First-principles data

formula & space group & case & functional & remark & ρ(300 K) [uOhm cm] & experiment \\
\hline
trigonal Ni$_2$HfLaGe$_2$ & P$\bar{3}$m1 & - & PBEsol & - & 44.7 & - \\
hexagonal PdSrP & P$\bar{6}$m2 & - & r2SCAN & - & 22.0 & - \\
La4SiSeS2 & P2/m & - & r2SCAN & - & 25.9 & - \\
tetragonal Ag$_2$RuSc$_3$ & P4/mmm & - & PBEsol & - & 15.0 & - \\
YLuH4 & P4/mmm & 1 + 1 superlattice & PBEsol & - & 12.7 & - \\
tetragonal CuAg$_3$ & P4/mmm & - & PBEsol & - & 2.2 & - \\
rhombohedral Hf$_3$N$_2$ & R3m & - & PBEsol & - & 89.3 & - \\
Nb3Ru2Mo2 & R-3m & - & r2SCAN & - & 41.1 & - \\
orthorhombic WTi$_3$ & Cmcm & - & PBEsol & doubtful & 103.1 & - \\
tetragonal RuAlAs & P4/nmm & - & PBEsol & - & 38.7 & - \\
W2TaAl & P42/mmc & - & r2SCAN & - & 55.3 & - \\
Zr3NbC2N2 & P-6m2 & - & r2SCAN & - & 55.4 & - \\
BaCaZnAg & Amm2 & - & PBEsol & - & 31.5 & - \\
tetragonal Al$_3$Co$_2$Ti & P4/mmm & - & r2SCAN & - & 14.0 & - \\
TiCuAl & P4/nmm & - & r2SCAN & - & 35.0 & - \\
hexagonal Ta$_4$SiC$_2$Sb & P$\bar{6}$m2 & - & PBEsol & - & 34.8 & - \\
HfNiTi2Si4 & Pm & - & PBEsol & - & 84.0 & - \\
Ta2Pd & I4/mcm & on the lattice of Ta2Ni & r2SCAN & - & 54.4 & - \\
Ta3NbW2C3 & P3m1 & - & PBEsol & - & 20.0 & - \\
tetragonal Cu$_3$PdHf$_2$ & P4mm & - & r2SCAN & - & 29.3 & - \\
rhombohedral AuPtLaAl & R3m & - & r2SCAN & - & 21.1 & - \\
cubic ZnAgSr$_2$ & Fm$\bar{3}$m & - & PBEsol & - & 20.8 & - \\
tetragonal Al$_2$AgNiRu & I4mm & +2.25% (001) biaxial strain, out-of-plane dimension fixed & r2SCAN & - & 12.2 & - \\
TiP-type zirconium monoarsenide & - & shear strain of +1.8% between the [11$\bar{2}$0] and [0001] directions & PBEsol & - & 31.5 & unstrained ZrAs (P63/mmc): resistivity 393 μΩ cm (powder, 300 K, four-lead) \\